DFT results

GeSb2SeTe3 (space group R3m, no. 160) by LDA+SOC (remark: doubtful: it includes the strain energy of another functional's geometry) → ΔHf -0.1 eV/atom
M'-YTaO4 (space group P2/c) by HSE06@PBE → computed lowest direct bandgap 6.354 eV [lab value: YTaO4 (C2/c): optical gap 5.0 eV (single crystal, absorption edge from Tauc plots of polarized transmittance)]
Na5SrCaP3 (space group I-4m2, no. 119) by PBE → lattice parameter a 4.957 angstrom, lattice parameter c 21.15 angstrom, volumetric mass density 2.144 g/cm3, avg. NN distance rNN 3.030 angstrom, closest atom–atom distance 2.971 angstrom
3R-MoSSe (space group R3m, no. 160), freestanding sheet, 4 layers by PBE+D3(BJ) → cleavage energy 0.7 J m-2
Sc2AlGa3As6 (space group P31m) by PBEsol → computed band-gap energy 0.8 eV
SiO2 (silica) (space group Pna2_1, no. 33), (010) face, 14.1 Å film by PBE → E_vac − E_CBM 4.2 eV [lab value: SiO2 (amorphous): electron affinity 0.9 eV (300 K, approximate)]
GeSb2Se2Te2 (space group R3m, no. 160), Bi incorporated on the Ge sublattice, 1 in 4 by rev-vdW-DF2 → substitutional energy 0.0 eV
In5Al2As5Sb2 (space group R3m), Si substituting for Al (next to 1 As and 3 Sb), 25% Si by r²SCAN (remark: doubtful) → total magnetization of the cell 0.228 μ_B, maximum local spin moment 0.057 μ_B
antifluorite potassium oxide (space group Fm-3m, no. 225), (110) face, 11.2 Å film by PBE+D3(BJ) → VBM depth below vacuum 2.5 eV
RuNiSi4 (space group C2/m, no. 12), (100) face, 18.8 Å film by PBE → E_vac − EF 5.0 eV
orthorhombic platinum monogermanide, (001) face, 9.1 Å film by PBEsol → avg. NN distance rNN 2.485 angstrom, z_max − z_min of the slab's atomic positions 8.251 angstrom, closest atom–atom distance 2.452 angstrom
NbVC (space group P3m1, no. 156) by PBEsol → mean atomic volume 12 Å³ per atom
WSiC2 (space group P6_3mc, no. 186) by PBE → incompressibility 221 GPa
IrCoGe2 (space group P2_1, no. 4), (001) face, 14.4 Å film by PBE (remark: doubtful: it includes the strain energy of another functional's geometry) → surface energy 1.0 J m-2
CoNiSi2 (space group P4/mmm, no. 123), (110) face, 7.8 Å film by SevenNet-0 (machine-learned potential) → surface energy 0.4 J m-2
In4GaP5 (space group R3m), (11-20) surface, 4.2 Å film by PBE → VBM depth below vacuum 5.5 eV
In2PSb (space group R3m), Se substituting for Sb, 1 in 7 by PBEsol → substitutional energy -0.6 eV
GaAlN2 (space group Pmn2_1, no. 31), (100) face, 9.4 Å film by HSE06@PBE → VBM depth below vacuum 6.8 eV
InGaTe2 (space group P-6m2, no. 187), Cd incorporated on the In sublattice, 1 in 8 by PBE+D3(BJ) → computed ε(lowest unoccupied) − ε(highest occupied) 0.000 eV
NbCo2Al (space group P4/mmm, no. 123), (110) face, 7.9 Å film by PBE → E_vac − EF 4.4 eV
SiCO4 (space group C222_1, no. 20), B incorporated on the C sublattice, 1 in 4 by PBE → computed maximum gap around the Fermi energy 6.452 eV, computed ε(lowest unoccupied) − ε(highest occupied) 0.000 eV
TiVSi4 (space group Amm2), (010) surface, 7.0 Å film by PBE → E_vac − EF 4.5 eV
B2 MgSc (space group Pm-3m), (110) surface, 15.1 Å film by PBEsol → mean density of states in a window of roughly ±0.2 eV centred on EF 1.392 states/eV per atom
InAlGaN3 (space group Cm, no. 8) by r2SCAN+D3(BJ) (remark: doubtful: it includes the strain energy of another functional's geometry) → ΔH_mix relative to InAl2N3 (Cm) and InGa2N3 (Cm) -0.376 meV per atom
YSc3AlN5 (space group Cm, no. 8), O incorporated on the N sublattice (next to 4 Sc and 2 Y), 1 in 15 by r²SCAN → lattice parameter a 10.57 angstrom, b-axis lattice constant 3.187 angstrom, lattice parameter c 7.830 angstrom, mean dopant-site bond length (CN = 6) 2.323 angstrom, change in cell volume per atom -0.510 %
SnHf2SiO8 (space group P2, no. 3) by PBE → static dielectric constant ε0 21
CrCo2Si Heusler alloy, (110) face, 7.9 Å film by PBEsol → mean density of states in a window of roughly ±0.2 eV centred on EF 1.012 states/eV per atom, DOS spin polarization near EF 60.46 %, maximum local spin moment 2.563 μ_B
Hf2TiSe6 (space group R-3) by PW91 (remark: doubtful: it includes the strain energy of another functional's geometry) → ΔHf -1.3 eV/atom
Cd6Se5Te (space group R3, no. 146) by HSE06 → computed maximum gap around the Fermi energy 1.622 eV, computed ε(lowest unoccupied) − ε(highest occupied) 1.622 eV
cubic rhenium trioxide, vanadium incorporated on the Re sublattice, 1 in 8 by r2SCAN+rVV10 → mean density of states in a window of roughly ±0.4 eV centred on EF 0.224 states/eV per atom
Bi2Te3 (bismuth telluride) (space group R-3m, no. 166), freestanding sheet, 3 layers by PBE+D3(BJ) → E_vac − E_CBM 4.5 eV [lab value: Bi2Te3 (R-3m): electron affinity 5.2 eV]
TiGeSi (space group C2/c, no. 15) by r²SCAN → mean density of states in a window of roughly ±0.2 eV centred on EF 0.339 states/eV per atom